First-principles data

We ran PET-OMAD-S (machine-learned potential) on B2 IrAl (Pm-3m) and found that its average volume per atom is 13 Å³ per atom. As measured, LiI (P63mc) has an optical gap of 6.12 eV (film, exciton spectrum). We ran PBEsol on wurtzite LiI (shear strain of +1.5% between the [11-20] and [0001] directions) and found that its calculated bandgap energy is 4.3 eV. We ran optB86b-vdW on Li$_{2}$CN$_{2}$ (I4/mmm) and found that its conduction-band effective mass is 0.74 m_0. We ran PW91 on TiRhAl2 (P3m1) and found that its N(E) within ~0.2 eV of E$_{F}$ is 0.954 states/eV per atom and its average v$_{F}$ is 2.073 10⁵ m/s. In the lab, unstrained TaC (cubic (A1), Fm-3m) shows a resistivity of 25 μΩ cm. In the lab, unstrained TaC (fcc, Fm-3m) shows a resistivity of 30 μΩ cm (pyrolytic deposit). In the lab, unstrained TaC (rock salt, Fm-3m) shows an electron–phonon coupling constant of 0.65 (powder, by McMillan's formula, specific heat and Tc with McMillan formula). When cubic TaC ((001) plane strained biaxially by -0.5%) is calculated with PBEsol, the lowest optical phonon frequency at Γ (imaginary shown as negative) is 558.6 cm⁻¹, the basal-plane resistivity due to electron-phonon scattering at 300 K is 13.91 μΩ·cm, the ρ$_{ph}$(300 K) along c is 15.18 μΩ·cm, the electron-phonon coupling strength λ is 0.741 and the electronic MFP λ$_{e}$ (T = 300 K) is 4.955 nm. When LaB$_{6}$ (Pm-3m) (5 GPa) is calculated with PW91, the N(E) within ~0.2 eV of E$_{F}$ is 0.127 states/eV per atom. When Zn$_{3}$Au (Fm-3m) is calculated with PBE, the N(E) within ~0.2 eV of E$_{F}$ is 0.231 states/eV per atom and the average v$_{F}$ is 13.73 10⁵ m/s. When SrMg2Sb2 (P-3m1) is calculated with r²SCAN0, the calculated minimum direct band gap is 3.229 eV. Measurements on unstrained CaSe (Fm-3m) find a smallest direct gap of 4.9 eV (at an unstated temperature). When CaSe (Fm-3m) (using the CaS cell parameters) is calculated with PBE+D3(BJ), the calculated minimum direct band gap is 2.718 eV. We ran PBEsol on InGaAlP3 (P3m1) and found that its E$_{f}$ is -0.4 eV/atom. When rock-salt HfN (Fm-3m) is calculated with PBE+SOC, the N(E) within ~0.2 eV of E$_{F}$ is 0.301 states/eV per atom and the average v$_{F}$ is 10.74 10⁵ m/s. When ilmenite-type MgSnO$_{3}$ (R-3) is calculated with PET-OMat-S (machine-learned potential), the average volume per atom is 12 Å³ per atom. When L11 PtCu ((0001) plane strained biaxially by +3%) is calculated with PET-MAD-S 1.6 (machine-learned potential), the lowest optical phonon frequency at Γ (imaginary shown as negative) is 131.5 cm⁻¹. We ran PBEsol on Ti2HfCN2 (I4/mmm) and found that its electron-phonon resistivity at 300 K is 25 μΩ·cm. We ran PW91 on AuCu3-type YIn$_{3}$ (4 GPa) and found that its N(E) within ~0.2 eV of E$_{F}$ is 0.440 states/eV per atom. When ordered W$_{0.5}$Mo$_{0.5}$ (P4/nmm) is calculated with MS2, the average volume per atom is 16 Å³ per atom. We ran rev-vdW-DF2 on B2 ScAg (Pm-3m) and found that its N(E) within ~0.2 eV of E$_{F}$ is 0.838 states/eV per atom and its average v$_{F}$ is 4.336 10⁵ m/s. When LiBeSb (P4/nmm) is calculated with PBEsol, the harmonic mean of the directional hole effective masses is 0.222 m_0, the shear modulus (VRH average) is 23.02 GPa, the E$_{VRH}$ is 58.51 GPa, the elastic stiffness constant C$_{11}$ is 121.5 GPa and the elastic stiffness constant C$_{12}$ is 7.76 GPa. When TiSiO4 (F-43m) is calculated with PBEsol, the shear modulus (VRH average) is 25.56 GPa, the E$_{VRH}$ is 71.44 GPa, the polycrystalline Poisson's ratio ν (Hill average) is 0.397, the longitudinal wave velocity of the polycrystalline aggregate is 8.934 km/s and the transverse elastic wave velocity in the polycrystal is 3.688 km/s. We ran PBEsol on Ti$_{2}$WAl$_{5}$ (P4/mmm) and found that its N(E) within ~0.2 eV of E$_{F}$ is 0.527 states/eV per atom, its shear modulus (VRH average) is 70.14 GPa, its E$_{VRH}$ is 178.6 GPa, its elastic stiffness constant C$_{11}$ is 183.9 GPa, its elastic stiffness constant C$_{12}$ is 138.8 GPa and its elastic stiffness constant C$_{13}$ is 82.64 GPa. Measurements on unstrained BAs (cubic, F-43m) find a bulk modulus of 148 GPa. We ran PBEsol on zinc-blende BAs ((001) plane strained biaxially by +3%) and found that its bulk elastic modulus is 117 GPa. We ran PBE+D3 on ordered Ga$_{0.5}$Al$_{0.5}$Sb (P-4m2) ((001) plane strained biaxially by +2.4%) and found that its calculated bandgap energy is 0.2 eV. We ran r2SCAN on ScCu$_{2}$ (I4/mmm) and found that its average volume per atom is 15 Å³ per atom. Measurements on LaZn (Pm-3m) find a volume of 26.37 Å³/atom (diffraction). We ran PBEsol on LaZn (Pm-3m) and found that its average volume per atom is 25 Å³ per atom. When AlBN$_{2}$ (P-4m2) ((110) plane strained biaxially by +2%) is calculated with PBE, the harmonic mean of the directional hole effective masses is 0.691 m_0. In experiments on Zn (P63/mmc), the plasma energy is 10 eV and the plasma energy is 10.01 eV. When hexagonal close-packed Zn is calculated with WC, the N(E) within ~0.2 eV of E$_{F}$ is 0.163 states/eV per atom, the directionally averaged bare plasma frequency is 9.360 eV, the in-plane Drude plasma frequency is 8.379 eV, the c-axis Drude plasma frequency is 11.06 eV, the orientation-averaged ρλ product is 9.091 10⁻¹⁶ Ω m² and the resistivity–mean free path product in the basal plane is 10.87 10⁻¹⁶ Ω m². We ran PBEsol on ordered Sc$_{0.5}$Al$_{0.5}$N (R-3m) ((0001) plane strained biaxially by +0.8%) and found that its average volume per atom is 10 Å³ per atom. We ran PBEsol on AlNbCO (P3m1) and found that its bulk elastic modulus is 155 GPa. We ran HSE06@PBE on K2S (Fm-3m) (at 3 GPa) and found that its calculated bandgap energy is 3.7 eV. Experimentally, unstrained AgInO2 (3-layer polytype, R-3m) has a = 3.277, c = 18.887 Å (powder XRD). We ran PBEsol on delafossite AgInO2 (R-3m) (+3% biaxial strain in the (0001) plane) and found that its a is 3.373 Å, its c lattice constant is 18.52 Å, its density is 6.955 g cm⁻³, its mean NN distance is 2.096 Å, its distance from oxygen to the closest atom in its first coordination shell is 2.062 Å and its longest center-to-vertex distance in the O coordination polyhedron is 2.200 Å. When CdZn2S3 (I-4m2) is calculated with PBEsol (remark: without LO-TO splitting), the highest optical phonon frequency at Γ is 317 cm⁻¹. When Ta$_{2}$VWC$_{2}$ (P3m1) is calculated with r2SCAN, the elastic stiffness constant C$_{33}$ is 501.1 GPa, the elastic stiffness constant C$_{44}$ is 115.2 GPa, the polycrystalline Poisson's ratio ν (Hill average) is 0.280, the longitudinal wave velocity of the polycrystalline aggregate is 5.831 km/s, the transverse elastic wave velocity in the polycrystal is 3.224 km/s and the Debye temperature from elastic constants is 458.1 K.